Calculated properties

cubic trilithium antimonide by PBE0 → theoretical band gap 1.77 eV [experiment: band gap = 1.25 eV (β)]
BeCd2ZnTe4 (R3m, #160), (0001)-plane biaxial strain: +1% by rSCAN → theoretical band gap 1.44 eV
BaRh2Cu3 (P6/mmm, #191), lattice parameters set to BaRh2Zn3 values by r2SCAN meta-GGA → theoretical band gap 0.00 eV
magnesium metagermanate ilmenite by HSE06 hybrid DFT → theoretical band gap 5.92 eV [experiment: MgGeO3 (Pbca): optical gap = 5.68 eV (polycrystal, 295 K, diffuse reflectance)]
K2LiGaF6 (Fm-3m, #225), lattice parameters set to K2LiAlF6 values by HSE06 hybrid DFT → theoretical band gap 9.23 eV
Ta3Pt4Cu (Pmmm, #47) by r2SCAN+SOC → theoretical band gap 0.00 eV
YSCl (Pmmn) by DFT-LDA → theoretical band gap 2.66 eV
2H-copper(I) aluminate (P6_3/mmc, #194), (11-20)-plane biaxial strain: +2% by DD-RSH-CAM → theoretical band gap 3.98 eV